First-principles data

PtCoO2 (R-3m), +2.4% biaxial strain in the (0001) plane by vdW-DF-C09 => cell volume per atom 10.5 Å3/atom
CdHg2Zn3Se6 (P3m1, trigonal) by DFT-PBEsol => cell volume per atom 25.4 Å3/atom
UNI (P4/nmm, tetragonal) by vdW-DF2 => cell volume per atom 26.8 Å3/atom [lab value: volume 24.43 Å³/atom (diffraction)]
KAgZn3S4 (Cm) by r2SCAN+rVV10 => cell volume per atom 21.2 Å3/atom
K3ScCl6 (R-3, rhombohedral), +1.6% uniaxial strain along [0001] by MACE-MPA-0 (machine-learned potential) => cell volume per atom 32.1 Å3/atom
half-Heusler ZrCoAs, -2.4% biaxial strain in the (001) plane by r2SCAN-L => cell volume per atom 16.0 Å3/atom
Be2Ru (P6_3/mmc, hexagonal) by r2SCAN+D3(BJ)-ATM => cell volume per atom 9.4 Å3/atom
PbNb2GaSb2 (P-4m2, tetragonal) by hybrid DFT (HSE06) => cell volume per atom 20.6 Å3/atom
BaCdSe2O6 (R-3) by SevenNet-0+D3(BJ) (machine-learned potential) => cell volume per atom 16.7 Å3/atom [lab value: BaCdSe2O6 (Pnma): volume 16.10 Å³/atom (273 K, diffraction)]
CdZnSnO4 (Imma, orthorhombic) by PET-OMat-S (machine-learned potential) => cell volume per atom 13.4 Å3/atom
CeFeGe3 (I4mm, tetragonal), +2% uniaxial strain along [001] by DFT-PBEsol => cell volume per atom 17.7 Å3/atom
CaZn4Se5 (I-4m2, tetragonal) by PET-MAD-S 1.6 (machine-learned potential) => cell volume per atom 24.9 Å3/atom